Computed values

At the revPBE+D3 level, chalcopyrite CuInS$_2$ (I$\bar{4}$2d) shows a length of lattice vector a of 5.481 Å and a lattice constant c of 11.048 Å. In experiments on it, a = 5.545, c = 11.08 Å (chalcopyrite, 300 K).

According to GGA-PBE, FeGe(OH)$_6$ (P1) has a calculated energy gap of 0.22 eV.

At the revPBE+D3 level, tetradymite-type Sb$_2$Te$_2$Se (R$\bar{3}$m) shows a length of lattice vector a of 4.155 Å and a lattice constant c of 29.018 Å. In the lab, Sb2Te2Se (R-3m) shows a = 4.188, c = 29.937 Å (302 K, diffraction).

According to PBE+D3, ZrSe$_3$ (P2$_1$/m) has a formation energy per atom of -1.09 eV per atom.

At the GGA-PBEsol level, Mn$_3$Ta$_2$O$_8$ (I4$_1$/a) shows a length of lattice vector a of 11.164 Å and a lattice constant c of 9.743 Å. Experiment gives it a = 11.213, c = 9.772 Å (100 K, diffraction).

At the GGA-PBEsol level, ilmenite NiTiO$_3$ shows a spin moment per Ni atom of 1.45 μ_B. Experimentally, it has an ordered moment of 2.2 μB (trigonal, for Ni, 4.2 K).

According to HSE, MgFe2O4 (Imma) (on the r2SCAN+D4 structure) (remark: on the structure from r²SCAN+D4, of the electrons alone, at long wavelengths) has an optical index n of 2.17 and a n$_{max}$ − n$_{min}$ of 0.0742. When MgFe2O4 (magnesioferrite, Fd-3m) is measured, the refractive index is 2.43 (at 671 nm, natural mineral, lithium light).

According to GGA-PBEsol, cubic double perovskite Ba$_2$MgWO$_6$ has a V/N of 13.2 Å³/atom. In experiments on Ba2MgWO6 (Fm-3m), the volume is 13.32 Å³/atom (diffraction).

At the r²SCAN level, LuMnO$_3$ (P6$_3$cm) shows a stiffness matrix element C33 of 363 GPa, a stiffness matrix element C44 of 105 GPa and a stiffness matrix element C66 of 57.9 GPa.

According to PBE0, CaC$_2$ (I4/mmm) has a formation energy per atom of -0.03 eV per atom. In the lab, it shows a formation enthalpy of -62.7 kJ/mol, or -0.217 eV/atom (298 K).

According to optB88-vdW, LiV3O8 (P21/m) has a length of lattice vector a of 6.658 Å, a unit-cell edge length b of 3.564 Å, a lattice constant c of 11.793 Å and a β of 104.39 °.

At the r2SCAN+rVV10 level, KClO4 (Pnma) shows a low-frequency dielectric constant of 5.3. In experiments on KClO4 (Pnma), the static permittivity is 5.9 (orthorhombic).

At the rVV10 level, Bi2ZnB2O7 (Pba2) shows a length of lattice vector a of 10.951 Å, a unit-cell edge length b of 11.062 Å and a lattice constant c of 4.966 Å. When it is measured, a = 10.823, b = 11.016, c = 4.884 Å (293 K, diffraction, on the paper's own axes).

At the r2SCAN+rVV10 level, Ni$_3$Sn$_4$ (C2/m) shows a length of lattice vector a of 12.130 Å, a unit-cell edge length b of 4.041 Å, a lattice constant c of 5.182 Å and a β of 105.19 °. Measurements on Ni3Sn4 (C2/m) find a = 12.214, b = 4.06, c = 5.219 Å (diffraction, on the paper's own axes).

According to r2SCANh, C14 TiCr$_2$ has a net spin moment of 0.04 μ_B/atom.

At the LDA level, chalcopyrite AgGaS$_2$ (I$\bar{4}$2d) shows a formation energy per atom of -0.53 eV per atom. In the lab, AgGaS2 (I-42d) shows a formation enthalpy of -0.7846 eV/atom (298 K, EMF).

According to AM05, cotunnite-type CaH$_2$ has a formation energy per atom of -0.54 eV per atom. As measured, CaH2 (Pnma) has a formation enthalpy of -186.2 kJ/mol (298 K).

According to GGA-PBEsol, MgGa$_2$S$_4$ (C2/c) has a V/N of 20.7 Å³/atom. Experiment gives it a volume of 20.81 Å³/atom (diffraction).

According to BEEF-vdW, K2PdSe10 (Pbam) has a length of lattice vector a of 8.645 Å, a unit-cell edge length b of 17.009 Å and a lattice constant c of 11.426 Å.

According to revPBE, Sr2(VO)3(SeO3)5 (Pnma) (remark: it relaxed far from the starting structure) has a length of lattice vector a of 17.815 Å, a unit-cell edge length b of 10.986 Å and a lattice constant c of 9.369 Å. In experiments on it, a = 16.921, b = 10.644, c = 9.059 Å (293 K, diffraction, on the paper's own axes).

According to revPBE, Os2Si3 (Pbcn) has a length of lattice vector a of 11.269 Å, a unit-cell edge length b of 9.048 Å and a lattice constant c of 5.638 Å. In experiments on it, a = 11.094, b = 8.927, c = 5.551 Å (diffraction, on the paper's own axes).

At the optB86b-vdW level, scheelite HfGeO$_4$ shows a stiffness matrix element C33 of 336 GPa, a stiffness matrix element C44 of 79.9 GPa and a stiffness matrix element C66 of 101 GPa.

According to r2SCAN+rVV10, A15 Mo$_3$Ga (Pm$\bar{3}$n) has an E$_{coh}$ of 5.46 eV per atom.

According to OFR2, AgAlTe2 (I-42d) has a formation energy per atom of -0.37 eV per atom.

According to optB86b-vdW, antifluorite Mg$_2$Ge has an orientation-averaged shear modulus G of 44.5 GPa, a Young's modulus of a randomly oriented polycrystal of 104 GPa, a ν (polycrystalline) of 0.168, a stiffness matrix element C11 of 113 GPa, a stiffness matrix element C12 of 22.1 GPa and a stiffness matrix element C13 of 22.1 GPa. Experiment gives it a shear modulus of 46.8 GPa (Voigt average from measured stiffnesses), a C11 of 118 GPa (single crystal, 298 K, adiabatic) and a C12 of 23 GPa (single crystal, 298 K, adiabatic).

At the RPBE level, δ-NbN shows a formation energy per atom of -0.78 eV per atom. In the lab, NbN (phase not stated) shows a formation enthalpy of -1.28 eV/atom (298 K).

At the GGA-PBE level, Pb$_5$(PO$_4$)$_3$Cl (P6$_3$/m) (remark: of the electrons alone, at long wavelengths) shows an optical index n of 2.07 and a n$_{max}$ − n$_{min}$ of 0.00220. In the lab, it shows a refractive index of 2.058 (pyromorphite, at 589 nm) and a size of the birefringence of 0.01 (pyromorphite, at 589 nm, uniaxial negative).

At the PBE0 level, alpha-TeO$_2$ shows a length of lattice vector a of 4.877 Å and a lattice constant c of 7.718 Å. In the lab, it shows a = 4.81, c = 7.613 Å (paratellurite, tetragonal).

According to revPBE+D3, BaV2O6·H2O (P212121) has a formation energy per atom of -2.13 eV per atom.

According to GGA-PBEsol, L12 Zr$_3$Al has a stiffness matrix element C33 of 157 GPa, a stiffness matrix element C44 of 79.4 GPa and a stiffness matrix element C66 of 79.4 GPa.

At the r2SCAN+rVV10 level, Ca$_2$N (R$\bar{3}$m) shows a stiffness matrix element C33 of 59.4 GPa, a stiffness matrix element C44 of 3.5 GPa and a stiffness matrix element C66 of 39.4 GPa.

According to B3LYP, L21 Ni$_2$HfGa has a V/N of 14.3 Å³/atom. Experimentally, Ni2HfGa (Fm-3m) has a volume of 13.81 Å³/atom (diffraction).